Benchmark for orthorhombic CaSiN2

Volume
- expt.: 12.11 Å³/atom (150 K, diffraction)
- calculated, BEEF-vdW: 12.34 Å³/atom
- calculated, AM05: 12.02 Å³/atom
- calculated, DFT (LDA): 11.65 Å³/atom
- calculated, r²SCAN-L: 12.01 Å³/atom
- calculated, HSE06+D3: 11.65 Å³/atom
- calculated, optB88-vdW: 12.17 Å³/atom
- calculated, PBE0: 12.05 Å³/atom
- calculated, DFT-PBE: 12.32 Å³/atom
- calculated, MS2: 12.03 Å³/atom
- calculated, SCAN: 11.99 Å³/atom
- calculated, DFT-r2SCAN: 12.03 Å³/atom
- calculated, vdW-DF3-opt2: 12.05 Å³/atom
- calculated, DFT-PBEsol: 11.99 Å³/atom
- calculated, DFT-HSE06: 12.06 Å³/atom

Band gap
- expt.: 4.16 eV (optical gap, orthorhombic, approximate value, diffuse reflection spectrum)
- expt.: 4.5 eV (optical gap, at an unstated temperature, by diffuse reflectance)
- calculated, MS2: 3.82 eV
- calculated, DFT-r2SCAN: 4.02 eV
- calculated, HLE17, on the r²SCAN structure: 4.17 eV
- calculated, DFT-PBE: 3.45 eV
- calculated, revPBE: 3.46 eV
- calculated, DFT (LDA): 3.50 eV
- calculated, LAK, on the r²SCAN structure: 4.20 eV
- calculated, rev-vdW-DF2: 3.50 eV
- calculated, DFT-PBEsol: 3.49 eV
- calculated, r²SCAN+rVV10: 4.06 eV
- calculated, r²SCAN+D3: 4.04 eV
- calculated, G₀W₀@PBE, on the r²SCAN structure: 5.10 eV
- calculated, DFT-HSE06: 4.83 eV
- calculated, HSE06+D3: 4.94 eV